Calculated properties

We ran hybrid DFT (HSE06) on CoTeO4 (P21/c) and found that its computed Eg^dir is 2.15 eV, its ρ is 6.22 g/cm³ and its energy relative to the most stable decomposition products is -68 meV/atom. In experiments on it, the band gap is 2.42 eV (dirutile-type monoclinic, optical absorption spectroscopy).
When orthorhombic InBiO3 (Pnma) is calculated with r2SCAN+rVV10, the formation energy from the elements is -1.6 eV/atom.
We ran DFT (r2SCAN) on hexagonal ZnTe (P6_3mc) and found that its V/N is 29 Å³/atom. Measurements on it find a volume of 27.59 Å³/atom (diffraction).
When tetragonal V2HfO6 (P4_2/mnm) (start: HSE06) is calculated with spin-polarised G0W0@HSE06, the energy of the lowest unoccupied d state relative to the CBM (G0W0 on HSE06) is 0.00 eV.